First-principles data

Pt2CuAl (space group P4/mmm, no. 123) by DFT-r2SCAN (remark: doubtful) → mean carrier speed at the Fermi energy 6.235 10⁵ m/s
Nb2CAs MAX phase (space group P6_3/mmc, no. 194) by DFT-PBEsol → computed bandgap 0.0 eV; vs measured: band gap = 0 eV (a metal, no gap)
cubic ZnS, uniaxially strained by +1% along [111], zero transverse strain by GLLB-SC → computed bandgap 3.7 eV; vs measured: unstrained ZnS (sphalerite, F-43m): band gap = 3.6 eV
Na3As-type Li3P, (11-20) plane strained biaxially by +1.5% by WC → harmonic average of the effective mass of holes over crystal directions 0.593 m0
CdZnTe2 (space group P3m1) by PET-OMAD-S (machine-learned potential) → volume per atom 31 Å³ per atom
antifluorite Na2O by DFT-PBE → Voigt–Reuss–Hill shear modulus 30.63 GPa, isotropic Young's modulus in the Voigt–Reuss–Hill (VRH) scheme 75.17 GPa, elastic constant C11 104.1 GPa, elastic constant C12 16.85 GPa, elastic constant C44 24.10 GPa, Poisson's ratio (Voigt–Reuss–Hill average) 0.227
ScGaN2 (space group R-3m), +1% biaxial strain in the (0001) plane by DFT-PBEsol → compression modulus 205 GPa
rock-salt SrTe by DFT (LDA) → Poisson's ratio (Voigt–Reuss–Hill average) 0.249, isotropic aggregate VP 3.719 km/s, shear sound speed (polycrystalline) 2.150 km/s, Debye temperature from elastic constants 217.8 K
BaCa3S4 (space group Pm-3m) by PET-OMAD-S (machine-learned potential) → ΔHf -2.1 eV atom⁻¹
2H-SiC, [0001]–[11-20] shear strain: +1.5% by GFN1-xTB (tight binding) → computed minimum direct energy gap 4.213 eV; vs measured: unstrained SiC (cubic, F-43m): smallest direct gap = 6.0 eV (300 K)
AlNi (space group R-3m) by PET-OMAD-S (machine-learned potential) → volume per atom 12 Å³ per atom; vs measured: AlNi (Pm-3m): volume = 11.96 Å³/atom (diffraction)
TiCuAl (space group P3m1, no. 156) by DFT-PBEsol (remark: without LO-TO splitting) → highest-frequency Γ mode without LO–TO splitting 295 cm⁻¹
BeTe (space group F-43m), +2% uniaxial strain along [111] by DFT-PBEsol → compression modulus 58 GPa; vs measured: unstrained BeTe (F-43m): bulk modulus = 66.8 GPa
Hg2SSe (space group P3m1) by revTPSS (remark: doubtful: it includes the strain energy of another functional's geometry) → ΔHf -0.1 eV atom⁻¹
Sr2SO (space group P4/mmm, no. 123) by DFT-PBEsol → mass density 4.135 g cm⁻³, average nearest-neighbor distance 2.818 Å, mean separation ⟨d⟩ between oxygen and its 6 closest neighbors 2.820 Å, mean separation ⟨d⟩ between sulfur and its 6 closest neighbors 2.820 Å
Ta2Mo3 (space group R-3m, no. 166) by DFT-r2SCAN → volume per atom 16 Å³ per atom